DFT results

compound	symmetry	case	method	mean atomic volume [Å^3/atom]	lab value
Cd3HgSe2Te2	P3m1, #156	-	DFT (r2SCAN)	32.1	-
HfRh3B	Pm-3m, #221	-	DFT-PBEsol	13.6	-
NaSbSe2	R-3m, #166	-1.5% biaxial strain in the (11-20) plane	PET-OMat-S (machine-learned potential)	25.9	-
Si3CSn2	Imm2	+1.5% biaxial strain in the (100) plane	hybrid DFT (HSE06)	20.9	-
indium disilicate	Fd-3m, #227	-	r²SCAN0+SOC	9.3	In2Si2O7 (C2/m): volume 11.89 Å³/atom (300 K, diffraction)
CsCl-type cesium iodide	-	at 2 GPa	DFT-PBEsol	40.7	CsI (Pm-3m) at ambient pressure: volume 47.62 Å³/atom (diffraction)
SrMn2Cl6	P-31m, #162	-	BEEF-vdW	27.0	-
indium(I) bromide	Fm-3m, #225	-	AFQMC	36.8	InBr (Cmcm): volume 32.67 Å³/atom (diffraction)
Rb2LiYCl6	Fm-3m, #225	-	mBEEF	28.2	-
Sr2Mn4PbGe3	Amm2	-	DFT-PBEsol	19.2	-
YInTe2	Amm2, #38	-	DFT-PBEsol	27.7	-
Ca2In2S5	P-3m1, #164	-0.8% biaxial strain in the (0001) plane	DFT (LDA)	23.6	-
KLaGe2O6	Imm2	-	DFT (LDA)	10.7	-
BaPt2In	R-3m, #166	-	PET-OMat-S (machine-learned potential)	26.4	-
BeGePAs	Cc, #9	-	PET-OMAD-S+D3(BJ) (machine-learned potential)	17.8	-
K2Li4AsSb	Pmm2, #25	-	PBEsol+D3	24.1	-
BaVN2	P4/nmm, #129	-	DFT-PBEsol	14.7	-
Ga4Al2PSb5	P3m1, #156	-	DFT-PBEsol	27.3	-
Sn4S2SeTe	Cm, #8	-	DFT-PBEsol	26.1	-
RhPtCu4	P4/mmm, #123	-	PET-OMAD-S (machine-learned potential)	12.4	-
Cu2SnBr6	R-3, #148	at 8 GPa	DFT (LDA)	20.4	-
Sr2Cu2CoO2S2	I4/mmm	-	optB88-vdW	15.6	volume 15.68 Å³/atom (diffraction)
RbTaSe2	P-6m2, #187	-	WC	23.1	-
La2PdCuZn4	Amm2	-	hybrid DFT (HSE06)	20.0	-
strontium orthostannate	P2_1/m, #11	-	DFT-PBEsol	17.6	-
HgMg3S3Se	R3m, #160	-	hybrid DFT (HSE06)	24.4	-
SrCo2GeP	I4mm, #107	-	DFT-PBEsol	16.5	-
Hf3Ta2NbC6	P-3m1, #164	-	rSCAN	11.7	-
La4Ga2Si5Ge	C2, #5	-	DFT (r2SCAN)	22.5	-
Zr2CO	R-3m, #166	-	AM05	12.3	-
NbVW	P4/nmm, #129	-	hybrid DFT (HSE06)	15.5	-
Zr3TaV4Ge4	I4mm	-	PET-MAD-S 1.6 (machine-learned potential)	16.4	-